Simulation summary

[DFT-PBE] rhombohedral ordered LiTa0.5Nb0.5O3 (#146), neutral Li antisite on the Nb site (LiNb), periodic cell with 40 atoms: net spin moment of the cell = 4 μB, largest spin moment on one atom = 0.720 μB
[DFT-PBEsol] trigonal Ta2NbC3 (#164), neutral missing C atom (VC) (next to 6 Ta), periodic cell with 24 atoms: density of states within about 0.4 eV of the Fermi level = 0.358 states/eV per atom
[DFT-PBE] monoclinic ordered Ge1.5Si1.5N4 (#6), neutral missing Si atom (VSi) (site 3 of 3), pure-element reservoirs, 28-atom supercell: formation energy = 10.95 eV
[DFT-PBE] monoclinic Ni3Al4 (#12), (001) surface, 4.6 Å thick layer: surface energy = 1.28 J/m2
[PBE+D3] Sb4SSe2Te3 (Cm), sheet, 1 layer: cleavage energy = 0.36 J/m2
[MACE-MPA-0 (machine-learned potential)] orthorhombic Fe7Co5Ni2 (#65): volume = 11.7 Å³/atom
[DFT-PBEsol] monoclinic Pb3Se2Te (#11), (010) surface, 4.4 Å thick layer: surface energy = 0.27 J/m2
[BLYP] tetragonal K2PtH4 (#139): computed smallest direct gap = 2.761 eV
[PBE+D3(BJ)] orthorhombic NbW2MoSe8 (#25): density of states within about 0.4 eV of the Fermi level = 0.267 states/eV per atom
[DFT-r2SCAN] InGa3O6 (R3): computed widest gap near the Fermi level = 2.913 eV, computed gap between filled and empty levels = 2.913 eV [experiment: In0.5Ga1.5O3 (alloy, monoclinic beta-Ga2O3 type (dominant), C2/m): band gap 4.55 eV (film)]
[DFT-PBE] disilver oxide, thin film exposing the (111) face, t ≈ 11 Å, outermost O atoms replaced with Se: electron affinity = 4.37 eV
[HSE06@PBE] Cs2BrI (P4/mmm), (110) surface, 6.2 Å film: ionization potential = 5.88 eV
[DFT (LDA)] monoclinic ordered Hf0.5Zr0.5O2 (#7), (010) surface, 15.1 Å thick layer (remark: doubtful: it includes the strain energy of another functional's geometry): surface energy = 2.21 J/m2
[PET-OMat-S (machine-learned potential)] bct indium metal, (101) surface, 8.3 Å thick layer: surface energy = 0.23 J/m2 [experiment: In (I4/mmm): mean surface energy 0.674 J/m² (high temperature, near melting point)]
[DFT-r2SCAN] orthorhombic ordered AlGaMg0.5Zn0.5O4 (#44): electron effective mass = 0.33 m_e
[DFT-PBEsol] WPtPd (Imm2): lattice constant a = 2.756 Å, lattice constant b = 3.921 Å, lattice constant c = 8.203 Å, density = 18.18 g/cm³, mean distance to the nearest neighbour = 2.709 Å, shortest distance between two atoms = 2.693 Å
[AM05] orthorhombic NbMo (#65), (100) surface, 6.4 Å thick layer: density of states within about 0.2 eV of the Fermi level = 1.875 states/eV per atom
[DFT (LDA)] orthorhombic zirconium orthogermanate (#22), substitutional P on the O site (PO) (5-fold site), with 12.5% phosphorus and +1.5% equibiaxial strain parallel to (110) in the ordered crystal's frame: lattice constant a = 5.637 Å, lattice constant b = 5.429 Å, lattice constant c = 10.35 Å, mean distance from the doped site to its 5 nearest neighbours = 2.473 Å, change in volume per atom = 7.070 %
[PBE+D3(BJ)] monoclinic ordered BiSbSe0.5Te2.5 (#10): lattice constant a = 7.412 Å, lattice constant b = 4.285 Å, lattice constant c = 10.32 Å, density = 7.179 g/cm³, mean distance to the nearest neighbour = 3.026 Å, β of the conventional cell = 103.4 °
[bond-order (force field)] cubic ordered CdTe0.75Se0.25 (#215): volume = 32.3 Å³/atom
[DFT-PBEsol] tetragonal lanthanum copper oxyselenide (#129), (100) surface, 8.0 Å thick layer: mean distance to the nearest neighbour = 2.322 Å, distance between the film's outermost nuclei = 6.172 Å, shortest distance between two atoms = 2.245 Å
[SevenNet-l3i5 (machine-learned potential)] monoclinic ordered Ti0.5Zr0.5Si2 (#6): volume = 15.5 Å³/atom
[DFT-PBEsol] Hf2Zr2P4I3Cl, sheet (remark: doubtful): ionization potential = 5.48 eV
[DFT-PBE] tetragonal TiRuO4 (#113), neutral missing O atom (VO) (next to 2 Ru and 1 Ti), periodic cell with 24 atoms: mean outward shift of the defect site's first shell of neighbours = 0.211 Å, largest shift of a host atom = 0.302 Å
[LAK] tetragonal germanium(IV) oxide, (100) surface, 4.5 Å thick layer: electron affinity = 5.97 eV
[SevenNet-l3i5 (machine-learned potential)] orthorhombic RuCoNiGe6 (#44), (110) surface, 13.1 Å thick layer: surface energy = 0.75 J/m2
[DFT-PBE] rhombohedral PbSi4C5 (#160), neutral Pb antisite on the Si site (PbSi) (site 4 of 4), periodic cell with 30 atoms: mean outward shift of the defect site's first shell of neighbours = 0.269 Å, largest shift of a host atom = 0.269 Å
[PET-MAD-S 1.6+D3(BJ) (machine-learned potential)] tetragonal ordered Cs0.5K0.5F (#123): volume = 23.2 Å³/atom
[DFT-PBEsol] monoclinic Ca3Ga8 (#12), substitutional Pb on the Ga site (PbGa) (site 2 of 4), substituted fraction x = 1/24: lattice constant a = 6.050 Å, lattice constant b = 25.52 Å, lattice constant c = 4.252 Å, mean distance from the doped site to its 3 nearest neighbours = 2.650 Å, change in volume per atom = 2.370 %
[DFT-PBE] orthorhombic In2GaAs3 (#44), (100) surface, 6.4 Å thick layer: mean distance to the nearest neighbour = 2.553 Å, distance between the film's outermost nuclei = 4.821 Å, shortest distance between two atoms = 2.458 Å
[DFT (LDA)] MgCdZn2S4 (Cm), (010) surface, 7.8 Å film: electron affinity = 4.12 eV
[HSE03] Hf4Zr2Se7S5, free-standing 2D crystal: electron affinity = 5.00 eV